Simulation summary

Formula & Symmetry & Case & Method & Remark & Result & expt. \\
\hline
SiO$_2$ & P6$_2$22 & (0001) in-plane biaxial strain of +0.5% & PET-OMat-S (machine-learned potential) & - & lowest optical-branch frequency at the BZ center (negative for an imaginary mode) 38.30 cm^-1 & - \\
GaSc$_2$Y$_2$N$_5$ & C2/m & in the Y$_2$Sc$_2$InN$_5$ lattice & SCAN & - & computed minimum direct band gap 1.699 eV & - \\
ScNO4 & I41/amd & - & r2SCAN & doubtful: it includes the strain energy of another functional's geometry & enthalpy of formation -1.48 eV per atom & - \\
Cd$_3$BN$_3$ & P4/mmm & - & WC & - & DOS near E$_F$ (about ±0.2 eV) 0.083 states/eV per atom & - \\
SnIn$_3$Ag$_3$Sb & Pmm2 & -1.2% [010] uniaxial strain & vdW-DF-cx & - & DOS near E$_F$ (about ±0.2 eV) 0.362 states/eV per atom & - \\
W2PtSe2Te4 & P3m1 & - & PBE & - & DOS near E$_F$ (about ±0.2 eV) 0.410 states/eV per atom & - \\
ordered Mg$_{0.5}$Cd$_{0.25}$Zn$_{0.25}$O & P4/mmm & (100) in-plane biaxial strain of -0.5% & mBJ & - & computed minimum direct band gap 4.175 eV & - \\
Ba$_2$Si & Fm-3m & (001) in-plane biaxial strain of -0.75% & CHGNet 0.3.0+D3(BJ) (machine-learned potential) & - & volume per atom 39.9 Å³ per atom & - \\
ordered Hf$_{0.5}$Zr$_{0.5}$Se$_2$ & C2/m & (100) in-plane biaxial strain of +0.5% & HSE06@PBE & doubtful: the step to a band edge, which was taken from another method's bands, may not hold here & computed electronic band gap 0.92 eV & - \\
alpha-Na$_2$CO$_3$ & - & (0001) in-plane biaxial strain of +3% & PET-OMAD-S (machine-learned potential) & - & volume per atom 12.7 Å³ per atom & unstrained Na2CO3 (C2/m): volume = 11.39 Å³/atom (110 K, diffraction) \\
AlAuS$_2$ & P6$_3$/mmc & - & PBE & - & enthalpy of formation -0.73 eV per atom & - \\
ordered SrHf$_{0.5}$Ti$_{0.5}$O$_3$ & Amm2 & +3% shear, axes [001] and [100] & r2SCAN & doubtful & harmonic mean of the directional hole effective masses 1.352 m₀ & - \\
ordered Cd$_{0.5}$Hg$_{0.5}$Te & R3m & - & PBE & - & lowest optical-branch frequency at the BZ center (negative for an imaginary mode) 23.64 cm^-1 & - \\
TaSe$_2$ & - & two-dimensional crystal, +0.75% uniaxial strain along the shortest lattice vector & PBE & - & E$_{vac}$ − E$_F$ 5.39 eV & - \\
GaBP$_2$ & P3m1 & +2% [0001] uniaxial strain & vdW-DF-C09 & without LO-TO splitting & maximum zone-center phonon frequency (no LO-TO splitting) 682 cm^-1 & - \\
Ge$_2$BiSb$_3$Te$_8$ & Cm & -1.5% [010] uniaxial strain & PBEsol & - & maximum first-shell Sb–neighbour separation r$_{max}$ 3.259 Å; avg. transverse strain ε$_T$ 0.550 % & - \\
BiSb$_3$SeTe$_5$ & R3m & +1.5% [1-100] uniaxial strain & PBE+D3(BJ) & - & strain energy 1.115 meV/atom; stress along the uniaxial loading direction (positive for tension) 0.764 GPa & - \\
Ti$_3$SrPb$_2$O$_9$ & Amm2 & - & PBEsol & - & volume per atom 12.2 Å³ per atom & - \\
hexagonal-diamond Ge & - & (0001) in-plane biaxial strain of +1.2% & PBE & - & strain energy 3.021 meV/atom; average of the two in-plane principal stresses (tension taken as positive) 1.693 GPa & - \\
CuAuRb$_6$O$_2$ & P-6m2 & - & PBE+D3(BJ) & doubtful: it includes the strain energy of another functional's geometry & enthalpy of formation -0.51 eV per atom & - \\
ordered W$_{0.5}$Mo$_{0.5}$SeTe & P-6m2 & (0001) in-plane biaxial strain of +1.2% & PBEsol0 & - & computed electronic band gap 1.74 eV & - \\
Ni$_2$CN & P4/mmm & - & LDA & - & DOS near E$_F$ (about ±0.2 eV) 0.768 states/eV per atom; mean Fermi speed 3.435 10⁵ m/s & - \\
η2-CuAl & - & C2/m starting geometry & EAM (force field) & - & energy relative to the P-1 phase 0.00 meV/atom & - \\
hcp Si & - & - & optB88-vdW & - & volume per atom 15.6 Å³ per atom & Si (Fd-3m): volume = 20.02 Å³/atom (300 K, diffraction) \\